DFT (PBEsol) gives the neutral N vacancy (site 3 of 4) in ordered In0.25Al0.75N (space group P3m1, #156) (32-atom simulation cell) a theoretical widest band gap in the vicinity of the Fermi level of 1.452 eV and a theoretical E_LUMO − E_HOMO of 0.000 eV.
HSE06 hybrid DFT predicts that Zn2SSe (space group P3m1) (under +1% of biaxial strain in the (0001) plane) has a theoretical widest band gap in the vicinity of the Fermi level of 2.605 eV and a theoretical E_LUMO − E_HOMO of 2.605 eV.
r2SCANh predicts that the neutral O vacancy (next to 4 La) in lanthanum stannate (space group Fd-3m, #227) (44-atom simulation cell) (remark: doubtful: the run may have ended in a false, metastable or unconverged electronic or spin state) has a theoretical widest band gap in the vicinity of the Fermi level of 3.074 eV, a theoretical E_LUMO − E_HOMO of 0.000 eV, a M_tot per cell of 0.500 μB and a largest single-site spin moment (m_max) of 0.030 μB. Experimentally, undoped La2Sn2O7 (pyrochlore, Fd-3m) has a band gap of 4.5 eV.
r2SCAN+D3(BJ)-ATM gives O-site P in titanium dioxide (space group P3_121, #152) (1 in every 18 substituted) a theoretical widest band gap in the vicinity of the Fermi level of 1.351 eV and a theoretical E_LUMO − E_HOMO of 1.351 eV. Experimentally, undoped TiO2 (anatase, I41/amd) has a band gap of 3.2 eV (bulk value).
HSE06@PBE predicts that GeSi2O6 (space group C2) has a theoretical widest band gap in the vicinity of the Fermi level of 6.693 eV and a theoretical E_LUMO − E_HOMO of 6.693 eV.
DFT (PBE) predicts that a neutral Ga vacancy in zinc-blende GaP (space group F-43m) (32-atom cell) (remark: doubtful: the moment doesn't fit the electron count, so bands are partly filled on this k-mesh) has a theoretical widest band gap in the vicinity of the Fermi level of 1.299 eV and a theoretical E_LUMO − E_HOMO of 0.000 eV. As measured, GaP (F-43m) has a band gap of 2.3 eV (p-type).
LAK predicts that S-site N (site 1 of 3) in ordered SnSe1.25S0.75 (space group Cm, #8) (1 in every 6 substituted) has a theoretical widest band gap in the vicinity of the Fermi level of 0.682 eV and a theoretical E_LUMO − E_HOMO of 0.000 eV.
PBE+D3(BJ) predicts that cubic BAs (space group F-43m) has a theoretical widest band gap in the vicinity of the Fermi level of 1.212 eV and a theoretical E_LUMO − E_HOMO of 1.212 eV. As measured, it has a band gap of 1.82 eV (cubic (zinc blende), single crystal, 300 K, UV-visible absorption).
DFT (PBE) predicts that S-site Cl (next to 1 Cd, 2 Mg and 1 Zn) in MgCd2ZnS4 (space group Pm, #6) (6.25% chlorine, -1.2% biaxial epitaxial strain on (001), i.e. {10-10} referred to the hexagonal parent cell) has a theoretical widest band gap in the vicinity of the Fermi level of 1.634 eV and a theoretical E_LUMO − E_HOMO of 0.000 eV.
HSE06 hybrid DFT predicts that silver cobalt oxide (space group R-3m, #166) has a theoretical widest band gap in the vicinity of the Fermi level of 2.612 eV and a theoretical E_LUMO − E_HOMO of 2.612 eV.
rev-vdW-DF2 gives the neutral Se vacancy in ordered MoS1.5Se0.5 (space group Pmn2_1, #31) (24-atom simulation cell) a theoretical widest band gap in the vicinity of the Fermi level of 0.287 eV and a theoretical E_LUMO − E_HOMO of 0.287 eV. Measurements on MoS1.5Se0.5 (alloy, P63/mmc) find an optical gap of 1.79 eV (1 layer, photoluminescence).
DFT-LDA gives neutral interstitial Bi in bismuth oxyselenide (space group I4/mmm, #139) (25-atom simulation cell) a theoretical widest band gap in the vicinity of the Fermi level of 0.215 eV and a theoretical E_LUMO − E_HOMO of 0.000 eV.
HSE06 hybrid DFT gives a neutral S antisite on the W site (site 2 of 3) in ordered W0.75Mo0.25S2 (space group Pmm2, #25) (24-atom simulation cell) (remark: doubtful) a theoretical widest band gap in the vicinity of the Fermi level of 0.587 eV. Measurements on W0.75Mo0.25S2 (alloy, P63/mmc) find a band gap of 2.27 eV (1 layer, 300 K, scanning tunnelling spectroscopy).
mBJ predicts that Lu substituting for Yb in YbH2 (space group Pnma) (1 in 16) (remark: 4f levels left out) has a theoretical widest band gap in the vicinity of the Fermi level of 4.574 eV and a theoretical E_LUMO − E_HOMO of 0.000 eV.
HSEsol predicts that Mg4SnGeSi2N8 (space group P1, #1) has a theoretical widest band gap in the vicinity of the Fermi level of 4.003 eV and a theoretical E_LUMO − E_HOMO of 4.003 eV.
DFT (PBEsol) predicts that O-site N in rhombohedral BTO (dopant: N, 4.76%) has a theoretical widest band gap in the vicinity of the Fermi level of 1.150 eV and a theoretical E_LUMO − E_HOMO of 0.404 eV. In experiments on undoped BaTiO3 (P4mm), the band gap is 3.3 eV.